Computed values

ordered Hf0.75Zr0.25O2 (#215) | DFT (PBE) | one-third of the trace of the high-frequency dielectric tensor: 5.238 | zero-frequency electronic refractive index (directional average): 2.289 | birefringence Δn (ne − no): 0.000
K2CuAs (#63), external pressure of 4.5 GPa | DFT (PBE) (remark: doubtful) | one-third of the trace of the high-frequency dielectric tensor: 7.024 | zero-frequency electronic refractive index (directional average): 2.650
Tl2AuCuO2 (#12) | DFT (PBEsol) (remark: doubtful) | one-third of the trace of the high-frequency dielectric tensor: 8.568 | zero-frequency electronic refractive index (directional average): 2.927
YAgTe2 (P-421m), +2% uniaxial strain along [110], other dimensions held | DFT (PBEsol) (remark: doubtful) | one-third of the trace of the high-frequency dielectric tensor: 11.91 | zero-frequency electronic refractive index (directional average): 3.451
NaCl-type cesium bromide, external pressure of 2 GPa | DFT (PBEsol) | one-third of the trace of the high-frequency dielectric tensor: 2.857 [experiment: CsBr (Pm-3m) at ambient pressure: electronic permittivity = 2.78]
rock-salt silver bromide | DFT-LDA | one-third of the trace of the high-frequency dielectric tensor: 6.926 | zero-frequency electronic refractive index (directional average): 2.632 | birefringence Δn (ne − no): 0.000 [experiment: electronic permittivity = 4.68 (used in low-temperature polaron analysis), refractive index = 2.2 (at 10000 nm)]
Ba2H3NS6 (#189) | DFT (PBE) (remark: doubtful) | one-third of the trace of the high-frequency dielectric tensor: 4.805 | zero-frequency electronic refractive index (directional average): 2.192
rock-salt sodium chloride (#225) | DFT-LDA | one-third of the trace of the high-frequency dielectric tensor: 2.676 | zero-frequency electronic refractive index (directional average): 1.636 | birefringence Δn (ne − no): 0.000 [experiment: electronic permittivity = 2.25 (table mostly at 300 K), refractive index = 1.52 (rock salt, infrared window)]
AlN (F-43m) | DFT (PBE) | one-third of the trace of the high-frequency dielectric tensor: 4.624 | zero-frequency electronic refractive index (directional average): 2.150 | birefringence Δn (ne − no): 0.000 [experiment: electronic permittivity = 4.2 (zinc blende); AlN (P63mc): refractive index = 2.154 (at 589 nm)]
B1 gallium nitride | DFT (PBEsol) | one-third of the trace of the high-frequency dielectric tensor: 8.549 | zero-frequency electronic refractive index (directional average): 2.924 | birefringence Δn (ne − no): 0.000 [experiment: GaN (hexagonal, P63mc): refractive index = 2.4; GaN (wurtzite, P63mc): electronic permittivity = 5.2 (averaged over three Cartesian directions)]
zinc-blende cadmium sulfide (#216), (111)-plane biaxial strain: -0.75% | DFT (PBEsol) (remark: doubtful) | one-third of the trace of the high-frequency dielectric tensor: 6.465 | zero-frequency electronic refractive index (directional average): 2.543 [experiment: unstrained CdS (hawleyite, F-43m): refractive index = 2.5 (at 589 nm); unstrained CdS (zincblende, F-43m): electronic permittivity = 5.27]
γ-copper(I) iodide | DFT (PBE) (remark: doubtful) | one-third of the trace of the high-frequency dielectric tensor: 6.443 [experiment: electronic permittivity = 5.5 (zincblende)]
4H-silicon carbide (#186), at 12 GPa, starting from the P63mc structure (form 1) | PW91 | one-third of the trace of the high-frequency dielectric tensor: 6.928 [experiment: SiC (4-layer polytype, P63mc) at ambient pressure: electronic permittivity = 6.56 (in the basal plane, long-wavelength limit of Cauchy fit to measured indices)]
titanium orthosilicate (#65), -1% axial strain in the [001] direction | DFT (PBE) (remark: doubtful) | one-third of the trace of the high-frequency dielectric tensor: 5.749
SnSSe (#10), +2% axial strain in the [001] direction | PBE+D3(BJ) (remark: doubtful) | one-third of the trace of the high-frequency dielectric tensor: 10.50 | zero-frequency electronic refractive index (directional average): 3.240
Cd3S2Se (P3m1) | DFT (PBEsol) (remark: doubtful) | one-third of the trace of the high-frequency dielectric tensor: 7.311 | zero-frequency electronic refractive index (directional average): 2.704
MgTe (P6422) | DFT (PBEsol) | one-third of the trace of the high-frequency dielectric tensor: 7.434
LiCuO (#67) | DFT (PBE) | one-third of the trace of the high-frequency dielectric tensor: 5.196 | zero-frequency electronic refractive index (directional average): 2.280
HfSiC2 (#156), (11-20)-plane biaxial strain: -1% | DFT (PBE) (remark: doubtful) | one-third of the trace of the high-frequency dielectric tensor: 13.38 | zero-frequency electronic refractive index (directional average): 3.658
NaICl2 (R-3m) | DFT-LDA | one-third of the trace of the high-frequency dielectric tensor: 4.088 | zero-frequency electronic refractive index (directional average): 2.022 | birefringence Δn (ne − no): 0.662
calcite-type aluminum orthoborate | DFT (PBE) | one-third of the trace of the high-frequency dielectric tensor: 3.181 | zero-frequency electronic refractive index (directional average): 1.784 | birefringence Δn (ne − no): -0.082
HfSnO4 (#115) | DFT (PBEsol) | one-third of the trace of the high-frequency dielectric tensor: 5.251 | zero-frequency electronic refractive index (directional average): 2.292 | birefringence Δn (ne − no): -0.064
rock-salt strontium oxide | DFT (PBE) | one-third of the trace of the high-frequency dielectric tensor: 3.804 | zero-frequency electronic refractive index (directional average): 1.950 | birefringence Δn (ne − no): 0.000 [experiment: electronic permittivity = 3.31 (NaCl type), refractive index = 1.87 (average index)]
zinc-blende ZnS (F-43m) | PBEsol+D3(BJ) | one-third of the trace of the high-frequency dielectric tensor: 6.091 | zero-frequency electronic refractive index (directional average): 2.468 | birefringence Δn (ne − no): 0.000 [experiment: electronic permittivity = 5.07 (zincblende), refractive index = 2.368 (β, cubic, single crystal, at 589 nm); ZnS (wurtzite, P63mc): size of the birefringence = 0.004 (single crystal, at 1400 nm)]
ordered Sc0.5Ga0.5N (#156) | DFT (PBE) | one-third of the trace of the high-frequency dielectric tensor: 6.500
rock-salt CsCl (Fm-3m) | PBE+D3(BJ) | one-third of the trace of the high-frequency dielectric tensor: 2.426 | zero-frequency electronic refractive index (directional average): 1.558 | birefringence Δn (ne − no): 0.000 [experiment: refractive index = 1.534 (rock-salt, at 589 nm, high-temperature phase); CsCl (phase not stated): electronic permittivity = 2.6 (from n squared)]
fluorite calcium fluoride, +3% axial strain in the [001] direction | PBE+D2 | one-third of the trace of the high-frequency dielectric tensor: 2.275 [experiment: unstrained CaF2 (fluorite, Fm-3m): electronic permittivity = 2.05 (300 K, FT-IR reflectivity and transmittance with Lorentz fit)]